First-principles data

Ga3P2As in Cmc21; HSE06@PBE; computed band gap 1.86 eV
CoNiGeSi in Pmn21; PET-OMat-S (machine-learned potential); volume 12.7 Å³/atom
CoSi2, (110)-oriented film, thickness: approx. 8 Å; DFT-LDA; density of states within about 0.2 eV of the Fermi level 0.654 states/eV per atom
BaPb3 (0001) surface in R-3m, 14.2-Å-thick slab; r2SCAN meta-GGA; density of states within about 0.2 eV of the Fermi level 0.402 states/eV per atom
Nb2WCN2 in Amm2; SevenNet-l3i5 (machine-learned potential); formation energy -0.48 eV/atom
cubic AlP; PBE+D4; volume 20.2 Å³/atom
ScAlN2 in P3m1, (11-20) surface, 5.0 Å film; DFT (PBEsol); mean distance to the nearest neighbour 1.891 Å; distance between the film's outermost nuclei 3.471 Å; shortest distance between two atoms 1.817 Å
In3GaTeSe3 in P3m1; PBE+D3(BJ); computed widest gap near the Fermi level 0.347 eV; computed gap between filled and empty levels 0.347 eV
Sc2In2AlN5 in R3m, neutral N interstitial, 40-atom cell; DFT (PBEsol) (remark: doubtful); net spin moment of the cell 0.373 μB; largest spin moment on one atom 0.097 μB
Ga3AlAs3Sb in P3m1; DFT (PBE); bulk modulus 58 GPa
LaPd2Ge2 (100) surface in I4/mmm, 6.6-Å-thick slab; r2SCAN meta-GGA (remark: doubtful: it includes the strain energy of another functional's geometry); surface energy 1.32 J/m2
C in Fmmm, neutral H in an interstitial position (H_i), 48-site supercell; r2SCAN+rVV10; largest shift of a host atom 0.045 Å
Li2AgCu2Cl5 in C2/m; DFT (PBE); volume 21.7 Å³/atom
CuPt-ordered Ga2AsSb; DFT (PBEsol); lattice constant a 4.167 Å; lattice constant c 20.44 Å; density 5.447 g/cm³; mean distance to the nearest neighbour 2.503 Å; shortest distance between two atoms 2.450 Å
GaAl5N6 (10-10) surface in P31m, 4.7-Å-thick slab; DFT (PBE); mean distance to the nearest neighbour 1.837 Å; distance between the film's outermost nuclei 3.264 Å; shortest distance between two atoms 1.799 Å
ScInAl2O6 in R3, substitutional Zn impurity at the Sc site (Zn_Sc), 1-in-4 replacement; DFT (PBE); substitution energy 7.05 eV
SnSiO4 in C2; SevenNet-0 (machine-learned potential); bulk modulus 27 GPa
Ta2O5 in Pbam, substitutional Hf impurity at the Ta site (Hf_Ta), 1-in-8 replacement; DFT (PBEsol) (remark: doubtful); net spin moment of the cell 0.407 μB; largest spin moment on one atom 0.042 μB
Au2O3 in Fdd2; HSE06@PBE; computed smallest direct gap 2.804 eV
MgZn2S3 in P3m1, neutral Zn-site vacancy (V_Zn) (site 2 of 2), 24-site supercell; HSEsol; computed widest gap near the Fermi level 2.675 eV; computed gap between filled and empty levels 0.084 eV; largest spin moment on one atom 0.328 μB
MgHfTa2O8 in C2, neutral O vacancy (site 2 of 4), 24-atom cell, from the pure elements; SevenNet-0 (machine-learned potential); formation energy 6.16 eV
Li2IrGa (110) surface in F-43m, 10.5-Å-thick slab; DFT (PBE); density of states within about 0.2 eV of the Fermi level 0.329 states/eV per atom
AgSe in F-43m, (110) surface, 14.8 Å film; revPBE+D3(BJ); work function 5.77 eV
marcasite-type RuTe2 in Pnnm, (010) surface, 9.6 Å film; DFT (PBE) (remark: doubtful: it includes the strain energy of another functional's geometry); surface energy 0.94 J/m2
NbVO5 in Pmn21; PET-MAD-S 1.6+D3(BJ) (machine-learned potential); shear modulus (Hill average) 40.31 GPa; Young's modulus (Hill average) 108.4 GPa; Poisson's ratio (Hill average) 0.345; longitudinal speed of sound in a polycrystal 6.464 km/s; transverse speed of sound in a polycrystal 3.146 km/s; elastic Debye temperature 447.1 K
AgAuHgSiTe4 in I-4; r2SCAN meta-GGA; energy of mixing from Ag2HgSiTe4 and Au2HgSiTe4 in the I-42m structure 1.728 meV/atom
rhombohedral WS2, ultrathin sheet, 1-layer; vdW-DF-cx; ionization potential 5.80 eV [experiment: WS2 (R3m): ionisation energy 5.74 eV (film, 1 layer)]
ZrSnS4 in P2/m; rVV10; formation energy -1.04 eV/atom
TiO2 (001) surface in Pnma, 13.5-Å-thick slab; DFT (PBEsol); mean distance to the nearest neighbour 1.834 Å; distance between the film's outermost nuclei 12.26 Å; shortest distance between two atoms 1.776 Å
rock-salt HfC in Fm-3m, (110) surface, 4.8 Å film; DFT (PBE) (remark: doubtful: it includes the strain energy of another functional's geometry); surface energy 3.71 J/m2 [experiment: HfC (phase not stated): mean surface energy 2.13 J/m² (1723 K, multiphase equilibrium)]
Ag2AuIn in F222; DFT-LDA; computed band gap 0.00 eV
Ti2CO in R-3m, (11-20) surface, 9.0 Å film; DFT (PBEsol); density of states within about 0.2 eV of the Fermi level 0.358 states/eV per atom